Task: estimate the LDA result for the (11-20) surface of MgAl2 (P-3m1) (7.4 Å film) (remark: doubtful).
Answer: electronic DOS in a window of about ±0.2 eV centered on the Fermi energy 0.552 states/eV per atom

Task: estimate the r2SCAN result for rutile-type rhodium dioxide.
Answer: electronic DOS in a window of about ±0.2 eV centered on the Fermi energy 0.599 states/eV per atom

Task: estimate the HSE06 result for tetragonal PZT 50/50 (I4mm, no. 107).
Answer: computed bandgap 3.64 eV

Q: What does PBE give for monoclinic yttrium scandium indium nitride (Y9Sc2InN12) (C2/m, no. 12)?
A: The density is 5.770 g/cm3, the mean distance to the closest neighbouring atom is 2.380 Å, the length of lattice vector a is 5.924 Å, the cell length b is 10.26 Å, the c is 11.28 Å and the lattice angle β of the conventional cell is 100.1 degrees.

Experiment gives GaN (P63mc) an electron affinity of 4.06 eV (approximate).
Q: What does PBE give for the (110) surface of zinc-blende GaN (F-43m) (9.7 Å film)?
A: The conduction band minimum below the vacuum level is 4.30 eV.

Task: estimate the PBEsol result for the (110) face of tetragonal chromium disilicide (I4/mmm, no. 139) (film 10.9 angstroms in thickness) (remark: doubtful).
Answer: surface energy 2.30 J/m2

As measured, undoped AsLiSe2 (Cc) has an optical gap of 1.06 eV (at an unstated temperature).
Task: estimate the PBE result for the neutral Li self-interstitial in monoclinic AsLiSe2 (C2/m, no. 12) (32-site supercell).
Answer: computed maximum gap around the Fermi energy 0.362 eV and computed E_LUMO − E_HOMO 0.000 eV

Q: What does r2SCAN give for the (010) face of orthorhombic titanium molybdenum nitride (TiMo3N2) (Imm2, no. 44) (film 8.4 angstroms in thickness)?
A: The electron work function is 3.86 eV.

Task: estimate the MACE-MPA-0 (machine-learned potential) result for the (110) face of monoclinic intermetallic Ni3Sn4 (C2/m, no. 12) (film 11.6 angstroms in thickness).
Answer: surface energy 1.00 J/m2

Task: estimate the PET-OMat-S (machine-learned potential) result for cubic aluminum gallium antimonide (Al3GaSb4) (P-43m, no. 215).
Answer: shear modulus (VRH average) 29.21 GPa, aggregate Young's modulus Y (VRH) 73.03 GPa, energy of mixing ΔE_mix (reference states: GaSb and AlSb, both in space group F-43m) 1.721 meV per atom, Poisson's ratio (Voigt–Reuss–Hill average) 0.250, empirical Vickers hardness estimate 4.411 GPa and polycrystalline longitudinal sound velocity 4.471 km/s

Q: What does BLYP give for cubic cupric oxide (F-43m, no. 216)?
A: The electronic DOS in a window of about ±0.4 eV centered on the Fermi energy is 1.065 states/eV per atom.

Q: What does r²SCAN+D3(BJ) give for orthorhombic AlAs2In3P2 (Pmm2, no. 25)?
A: The computed maximum gap around the Fermi energy is 1.021 eV and the computed E_LUMO − E_HOMO is 1.021 eV.

Task: estimate the HSE06@PBE result for the (11-20) surface of KSr2AsI2 (P-6m2) (9.0 Å film).
Answer: conduction band minimum below the vacuum level 2.18 eV

Q: What does HSE06@PBE give for an ultrathin sheet of indium aluminum gallium selenide (In4AlGaSe6) (remark: doubtful)?
A: The ionisation energy is 6.42 eV.

Task: estimate the HSE06 result for the (11-20) face of trigonal Al2NP (P3m1, no. 156) (film 5.2 angstroms in thickness).
Answer: conduction band minimum below the vacuum level 3.58 eV

Task: estimate the LDA result for the (110) face of delta-hafnium nitride (film 11.3 angstroms in thickness).
Answer: electronic DOS in a window of about ±0.2 eV centered on the Fermi energy 0.405 states/eV per atom

Task: estimate the r2SCAN result for monoclinic Al5As2GaSb4 (Pm, no. 6).
Answer: density 4.300 g/cm3, mean distance to the closest neighbouring atom 2.536 Å, length of lattice vector a 5.997 Å, cell length b 4.248 Å, c 12.76 Å and lattice angle β of the conventional cell 90.02 degrees

Task: estimate the LDA result for an I-on-Te substitution in cubic mercury zinc telluride (Hg3ZnTe4) (P-43m, no. 215) (1-in-16 replacement) (remark: doubtful: it includes the strain energy of another functional's geometry).
Answer: substitution energy 0.18 eV

Task: estimate the PBEsol result for Ta2As3P (Cm).
Answer: volume 17.2 Å3/atom

Task: estimate the r2SCAN result for a S-on-Sb substitution in trigonal In3P2Sb (P3m1, no. 156) (1-in-4 replacement) (remark: doubtful).
Answer: substitution energy -0.56 eV

Task: estimate the PET-OMat-S (machine-learned potential) result for monoclinic Cd4MgSe3Te5Zn3 (Pm, no. 6).
Answer: formation enthalpy -0.58 eV per atom

Q: What does PBE give for Mn3ReNi8In4 (Pm-3m)?
A: The density is 9.486 g/cm3, the mean distance to the closest neighbouring atom is 2.607 Å, the length of lattice vector a is 6.073 Å, the average distance d_avg from Mn to the 8 nearest atoms is 2.646 Å and the average distance d_avg from Re to the 8 nearest atoms is 2.583 Å.

Q: What does PBE+D3(BJ) give for a neutral S monovacancy in Janus SSeSn (27-atom supercell, elemental reference states)?
A: The ΔEf is 1.88 eV.

Task: estimate the PBEsol result for the (001) face of cubic copper disulfide (Pa-3, no. 205) (film 8.6 angstroms in thickness).
Answer: surface energy 0.34 J/m2

Task: estimate the PBE result for tetragonal intermetallic LiMgAg2 (P4/mmm, no. 123).
Answer: electronic DOS in a window of about ±0.4 eV centered on the Fermi energy 0.344 states/eV per atom and max. Γ phonon freq. (computed cell) 314.9 cm-1

Q: What does PBE give for the (11-20) face of hexagonal C2CrMo3N2 (P-6m2, no. 187) (film 5.6 angstroms in thickness) (remark: doubtful)?
A: The electronic DOS in a window of about ±0.2 eV centered on the Fermi energy is 0.785 states/eV per atom.

Task: estimate the HSE06 result for a thin film exposing the (001) face of scandium indium nitride (Sc2InN3) (~10 Å slab cut parallel to {110} of the cubic parent structure, with Y occupying the outermost Sc sites).
Answer: computed bandgap 1.32 eV

Q: What does PBE give for In3Al3AsP2Bi3 (Cm)?
A: The compression modulus is 45 GPa.

Task: estimate the PBEsol result for a Li-on-Zn substitution (next to 12 Zn) in cubic intermetallic MoZn7 (Fm-3m, no. 225) (1-in-28 replacement).
Answer: length of lattice vector a 7.664 Å, average distance from the impurity site to the 12 nearest atoms 2.700 Å and ΔV_atom/V_atom -0.369 %

Task: estimate the PBE+D3(BJ) result for monoclinic hafnium titanium chloride (HfTiCl8) (P2, no. 3).
Answer: length of lattice vector a 6.062 Å, cell length b 7.343 Å and c 6.232 Å

Task: estimate the PBE+rVV10L result for tetragonal BiCuOTe (P4/nmm, no. 129) (remark: doubtful).
Answer: electronic DOS in a window of about ±0.2 eV centered on the Fermi energy 0.077 states/eV per atom

Q: What does PBE give for trigonal intermetallic LiAg (P3m1, no. 156)?
A: The electronic DOS in a window of about ±0.4 eV centered on the Fermi energy is 0.329 states/eV per atom.